Calculated properties

## monoclinic Lu2NbO5F [P2/c, monoclinic]
HSE results
formation energy: -3.47 eV/atom

## Ce2HfO6 [I4/mmm]
r2SCAN+rVV10 results
formation energy: -3.73 eV/atom

## monoclinic Sr2LuWO6 [C2/m, monoclinic]
r2SCAN+U results
formation energy: -3.16 eV/atom

## tetragonal ScZr5Al2 [I4/mmm, tetragonal]
r²SCAN results
formation energy: -0.29 eV/atom

## monoclinic Ag2Cd(CN)4 [C2/m, monoclinic]
r²SCAN results
formation energy: 0.39 eV/atom

## triclinic LaTaSiO6 [P1, triclinic], without spin polarization
GGA-PBE results
formation energy: -3.06 eV/atom

## triclinic Sr3P4O13 [P1, triclinic]
r²SCAN results
formation energy: -2.85 eV/atom

## tetragonal Mn3Fe5 [P4/mmm, tetragonal]
r²SCAN results
formation energy: 0.03 eV/atom

## cubic CsPaO3 [Pm-3m, cubic]
GGA-PBE results
formation energy: -3.04 eV/atom

## tetragonal BiPtI [P42/mmc, tetragonal]
r2SCAN+rVV10 results
formation energy: -0.29 eV/atom

## Ti2BS [R-3m]
r²SCAN results
formation energy: -1.16 eV/atom

## rhombohedral MgBe3SiC3 [R3m, rhombohedral]
r²SCAN results
formation energy: -0.10 eV/atom

## tetragonal Cs2KLaF6 [I4/m, tetragonal]
r²SCAN results
formation energy: -3.54 eV/atom

## tetragonal Ba5Mn2Sn2Te3 [I4/mmm, tetragonal]
r²SCAN results
formation energy: -1.30 eV/atom

## trigonal Mn2O3(TeO3) [P31m, trigonal]
GGA-PBE results
formation energy: -1.43 eV/atom

## monoclinic CsSiO2(OH) [Cc, monoclinic]
r2SCAN+rVV10 results
formation energy: -2.38 eV/atom

## LiLaSiH [P4/nmm]
r²SCAN results
formation energy: -0.53 eV/atom

## cubic KCdF3 [Im-3, cubic]
GGA-PBE results
formation energy: -2.44 eV/atom

## LaZn2 [Imma]
GGA-PBE results
formation energy: -0.37 eV/atom
measured: formation enthalpy -101 kJ/mol (give or take 0.061, at 298 K, by solution calorimetry in tin)

## Ac2CuO4 [I4/mmm]
r²SCAN results
formation energy: -2.83 eV/atom

## tetragonal KBaCo2O4 [I-4, tetragonal]
r2SCAN+U results
formation energy: -1.75 eV/atom

## tetragonal K2OsO2Cl4 [I4/mmm, tetragonal]
GGA-PBE results
formation energy: -1.33 eV/atom

## trigonal CsCaAu3Bi2 [P-3m1, trigonal]
r2SCAN+rVV10 results
formation energy: -0.30 eV/atom

## trigonal Rb2Y2SnS6 [P-31m, trigonal]
r²SCAN results
formation energy: -1.67 eV/atom

## RbAu3Se2 [P-3m1]
GGA-PBE results
formation energy: -0.46 eV/atom

## Ruddlesden-Popper Sr2HfO4 [I4/mmm]
PBE0 results
formation energy: -3.26 eV/atom

## monoclinic Na2AgF6 [P21/c, monoclinic]
r2SCAN+rVV10 results
formation energy: -1.95 eV/atom

## cubic CrIr3 [Pm-3m, cubic]
GGA-PBE results
formation energy: -0.22 eV/atom

## monoclinic H5O2I [C2/m, monoclinic]
optB86b-vdW results
formation energy: -0.80 eV/atom

## tetragonal RbAuF4 [P42/m, tetragonal]
PBE0 results
formation energy: -1.81 eV/atom

## cubic perovskite SrZrO3
r²SCAN results
formation energy: -3.54 eV/atom
measured: SrZrO3 (Pnma): formation enthalpy -1767.3 kJ/mol, or -3.6634 eV/atom (298 K)

## cubic CeScNi4 [F-43m, cubic]
r²SCAN results
formation energy: -0.38 eV/atom